Calculated properties

1. Gd₂CuS₄ (I4/mmm, No. 139): DFT-PBEsol near-Fermi-level density of states (DOS, window half-width ≈ 0.2 eV) 0.187 states/eV per atom, spin polarisation near the Fermi level 2.24 %, largest single-site spin moment (m_max) 6.754 μB
2. Ta (Im-3m), +1.5% biaxial strain in the (001) plane: DFT-PBE near-Fermi-level density of states (DOS, window half-width ≈ 0.2 eV) 1.333 states/eV per atom, average Fermi velocity 5.957 10⁵ m/s
3. ordered TiSi₀.₇₅Ge₀.₂₅ (P2/m, No. 10): DFT-PBE near-Fermi-level density of states (DOS, window half-width ≈ 0.2 eV) 0.535 states/eV per atom
4. IrCo₂Pt (I4̄m2, No. 119), biaxial ε_∥ = +1%, (100) plane: DFT-PBEsol near-Fermi-level density of states (DOS, window half-width ≈ 0.2 eV) 1.520 states/eV per atom, average Fermi velocity 2.699 10⁵ m/s, spin polarisation near the Fermi level -3.65 %, largest single-site spin moment (m_max) 1.427 μB, energy difference ΔE with respect to the unstrained lattice 2.778 meV/atom, mean in-plane stress σ_∥ (positive = tensile) 3.504 GPa
5. PtNiSi2 (Pmn21), +1% uniaxial strain along [010], other dimensions held: LAK near-Fermi-level density of states (DOS, window half-width ≈ 0.2 eV) 0.247 states/eV per atom
6. BaFe2P2 (I4/mmm): DFT-PBEsol near-Fermi-level density of states (DOS, window half-width ≈ 0.2 eV) 0.502 states/eV per atom, direction-averaged Drude plasma frequency 3.008 eV, basal-plane Drude plasma energy ħω_p 3.257 eV, bare c-axis plasma frequency ω_p,c 2.437 eV, direction-averaged ρλ 19.50 10⁻¹⁶ Ω m², ρλ figure of merit for basal-plane transport 17.03 10⁻¹⁶ Ω m²
7. Fe2Co3Ni3 (Pmmm): DFT-PBEsol near-Fermi-level density of states (DOS, window half-width ≈ 0.2 eV) 0.824 states/eV per atom, spin polarisation near the Fermi level -54.02 %, largest single-site spin moment (m_max) 2.661 μB
8. WReO₆, nanosheet, in-plane ε_xx = ε_yy = +1.2%: DFT-PBE (remark: doubtful) near-Fermi-level density of states (DOS, window half-width ≈ 0.2 eV) 0.258 states/eV per atom
9. hexagonal close-packed Ti: DFT-PBE near-Fermi-level density of states (DOS, window half-width ≈ 0.2 eV) 1.094 states/eV per atom, average Fermi velocity 2.709 10⁵ m/s
10. Fe2Co3Au3 (Pmmm), at 8 GPa: DFT-PBE near-Fermi-level density of states (DOS, window half-width ≈ 0.2 eV) 0.811 states/eV per atom, spin polarisation near the Fermi level -64.39 %, largest single-site spin moment (m_max) 2.965 μB
11. TaReSe₄ (P6̄m2, No. 187): rSCAN near-Fermi-level density of states (DOS, window half-width ≈ 0.2 eV) 0.714 states/eV per atom
12. TiCr₃Al₂C₂ (P3m1, No. 156), +3% [112̄0] uniaxial strain: AM05 near-Fermi-level density of states (DOS, window half-width ≈ 0.2 eV) 0.609 states/eV per atom
13. La₂FeAlO₆ (P4/mmm, No. 123): DFT-PBE near-Fermi-level density of states (DOS, window half-width ≈ 0.2 eV) 0.261 states/eV per atom, spin polarisation near the Fermi level -58.53 %
14. NaTl-type LiCd: DFT-PBEsol near-Fermi-level density of states (DOS, window half-width ≈ 0.2 eV) 0.325 states/eV per atom, average Fermi velocity 10.38 10⁵ m/s, isotropic shear modulus μ (Hill approximation) 18.01 GPa, E_Hill 47.21 GPa, elastic stiffness constant C11 49.38 GPa, elastic stiffness constant C12 37.72 GPa
15. GaAl₂ (P3̄m1, No. 164), under +1.5% shear between [11̄00] and [0001]: DFT (LDA) near-Fermi-level density of states (DOS, window half-width ≈ 0.2 eV) 0.380 states/eV per atom
16. PtNiGe₂ (Pmc2₁, No. 26), biaxial ε_∥ = -2.4%, (001) plane: LAK near-Fermi-level density of states (DOS, window half-width ≈ 0.2 eV) 0.252 states/eV per atom
17. Si₃C (R3m, No. 160), -4.5% [11̄00] uniaxial strain: DFT-PBE near-Fermi-level density of states (DOS, window half-width ≈ 0.2 eV) 0.223 states/eV per atom, average Fermi velocity 7.840 10⁵ m/s, energy difference ΔE with respect to the unstrained lattice 8.903 meV/atom, stress along the uniaxial loading direction (positive for tension) -4.868 GPa
18. HfMoC₂ (P4/mmm, No. 123), constrained to the HfTiC₂ lattice: DFT-PBEsol near-Fermi-level density of states (DOS, window half-width ≈ 0.2 eV) 0.404 states/eV per atom, average Fermi velocity 6.611 10⁵ m/s
19. Pd7Ga3 (C2/m): DFT-PBE near-Fermi-level density of states (DOS, window half-width ≈ 0.2 eV) 0.301 states/eV per atom
20. CrFe4 (C2/m), +1.2% uniaxial strain along [001]: DFT-PBEsol (remark: doubtful) near-Fermi-level density of states (DOS, window half-width ≈ 0.2 eV) 0.854 states/eV per atom, spin polarisation near the Fermi level 28.16 %, largest single-site spin moment (m_max) 2.251 μB, energy difference ΔE with respect to the unstrained lattice 1.594 meV/atom, stress along the uniaxial loading direction (positive for tension) 4.033 GPa
21. Pt₃NiAl₄ (R3, No. 146): DFT (r2SCAN) near-Fermi-level density of states (DOS, window half-width ≈ 0.2 eV) 0.179 states/eV per atom
22. PbZnSeTe (Fmmm, No. 69), 2 GPa: DFT-PBEsol near-Fermi-level density of states (DOS, window half-width ≈ 0.2 eV) 0.432 states/eV per atom
23. ordered Zr₀.₂₅Ti₀.₇₅Si₀.₅Ge₀.₅ (Pmm2, No. 25), 8 GPa: DFT-PBE near-Fermi-level density of states (DOS, window half-width ≈ 0.2 eV) 0.558 states/eV per atom
24. VOCl (Pmmn, No. 59), biaxial ε_∥ = -0.8%, (001) plane: DFT (LDA) near-Fermi-level density of states (DOS, window half-width ≈ 0.2 eV) 1.011 states/eV per atom, spin polarisation near the Fermi level 100 %, largest single-site spin moment (m_max) 1.797 μB; vs observed: unstrained VOCl (Pmmn): ordered moment 1.3 μB (for V, 2 K, neutron powder diffraction)